Compound & Symmetry & Case & Theory & Remark & Result & measured \\
\hline
intermetallic Pd5AuSn3 & P63/mcm & P = 7.5 GPa & HSE & - & density of states within about 0.4 eV of the Fermi level 0.239 states/eV per atom & - \\
W2MoSe2Te4 & P3m1 & - & HSE & - & calculated band gap 0.6 eV & - \\
KAgO2 (potassium silver oxide) & Pmmm & - & HSE & - & volume 16 Å³ per atom & - \\
C4H7I2NTe2 & Cc & - & r²SCAN & without LO-TO splitting & top optical phonon 3169 cm⁻¹ & - \\
intermetallic FeCo2Ni & P2/m & - & LDA & - & lowest optical phonon at the zone centre (negative if imaginary) 140.8 cm⁻¹ & - \\
intermetallic Zr2RuCo & R-3m & - & PBEsol+DMFT & not the ground state & largest lasting moment of a d shell in the paramagnet 0.684 μB; largest instantaneous moment of a d shell 1.538 μB; mass enhancement of the quasiparticles 1.911 & - \\
intermetallic CdMnSn & P4/nmm & - & HSE & not the ground state & density of states within about 0.4 eV of the Fermi level 0.289 states/eV per atom; largest spin moment on one atom 4.432 μB & - \\
intermetallic CdFeIr2 & Fm-3m & - & SOGGA & - & density of states within about 0.2 eV of the Fermi level 0.478 states/eV per atom; mean Fermi velocity 4.505 10⁵ m/s; spin polarisation near the Fermi level 64.44 %; largest spin moment on one atom 3.169 μB & - \\
Hf2CrIr2CuGa2 & P-4m2 & - & r²SCAN & doubtful: it includes the strain energy of another functional's geometry & energy of formation -0.6 eV per atom & - \\
TeSbCl & P3m1 & - & rev-vdW-DF2 & - & energy of formation -0.5 eV per atom & - \\
hexagonal niobium diboride & - & biaxial ε∥ = +3.6%, (10-10) plane & r²SCAN & - & density of states within about 0.2 eV of the Fermi level 0.374 states/eV per atom; mean Fermi velocity 7.792 10⁵ m/s; energy relative to the unstrained cell 43.65 meV/atom; mean in-plane stress, positive in tension 19.90 GPa & - \\
intermetallic SrZn5Bi4 & P-3m1 & - & SevenNet-l3i5 (machine-learned potential) & - & volume 28 Å³ per atom & - \\
BaHfSb2O8 & C2/m & biaxial ε∥ = +0.75%, (001) plane & HSE & - & lattice constant a 8.944 Å; lattice constant b 5.970 Å; lattice constant c 7.965 Å; density 5.370 g/cm³; mean distance to the nearest neighbour 1.952 Å; shortest distance from Hf to its first shell of neighbours 2.022 Å & - \\
intermetallic Pt5Ag & P4/mmm & - & HLE17 & - & density of states within about 0.2 eV of the Fermi level 1.423 states/eV per atom & - \\
Cs3AuGe4 (cesium gold germanide) & Pmmn & uniaxially strained by -1% along [010] & r²SCAN & - & lattice constant a 7.277 Å; lattice constant b 13.03 Å; lattice constant c 6.166 Å; density 5.036 g/cm³; mean distance to the nearest neighbour 2.964 Å; shortest distance from Ge to its first shell of neighbours 2.545 Å & Cs3AuGe4 (Pmmn): a = 7.179, b = 12.993, c = 6.122 Å (on the paper's own axes) \\
CrNbZn4 & F-43m & - & PET-OMat-S (machine-learned potential) & - & longitudinal speed of sound in a polycrystal 5.034 km/s; transverse speed of sound in a polycrystal 3.040 km/s; elastic Debye temperature 410.1 K & - \\
NbW2Ge2Si4 & Fmm2 & -2.25% axial strain along [010] at fixed cross-section & PET-OMat-S (machine-learned potential) & - & energy relative to the unstrained cell 9.738 meV/atom; uniaxial stress, positive in tension -9.848 GPa & - \\
C2N2S2Se & Pnma & P = 1 GPa & HSE06+D3(BJ) & - & calculated smallest direct gap 3.366 eV; hole mass (harmonic mean over directions) 1.840 m_e & - \\
C4H6Se4 & P21/c & - & r2SCAN+rVV10 & - & energy of formation 0.1 eV per atom & - \\
In3GaAs3P & P4/mmm & biaxial ε∥ = +1.2%, (001) plane & r²SCAN & - & density of states within about 0.2 eV of the Fermi level 0.539 states/eV per atom; energy relative to the unstrained cell 3.178 meV/atom; mean in-plane stress, positive in tension 1.956 GPa & - \\
Ba3ZrHf2O9 (barium zirconium hafnium oxide) & P4/mmm & P = 3 GPa & HSE & - & calculated band gap 4.9 eV & - \\
intermetallic Nb3Ru5Cu4 & Pmmm & - & HSE & - & density of states within about 0.4 eV of the Fermi level 0.494 states/eV per atom & - \\
Zn4SSe3 & Pmm2 & - & LDA & - & hole mass (harmonic mean over directions) 0.240 m_e & - \\
Co8Li3ZnGe4 (cobalt lithium zinc germanide) & I4/mmm & - & PBEsol+SOC & - & density of states within about 0.4 eV of the Fermi level 0.672 states/eV per atom & - \\